Simulation summary

ordered Mg0.75Zn0.25O (P4/mmm); r²SCAN; V/N 9.4 A^3/atom
K4Na2PBi (P-6m2); r²SCAN; V/N 34.9 A^3/atom
SnO (P2_13); WC; V/N 17.5 A^3/atom; vs measured: SnO (P4/nmm): volume = 18.13 Å³/atom (296 K, diffraction)
MoW2NbC4 (Cmm2); HSE06; V/N 10.5 A^3/atom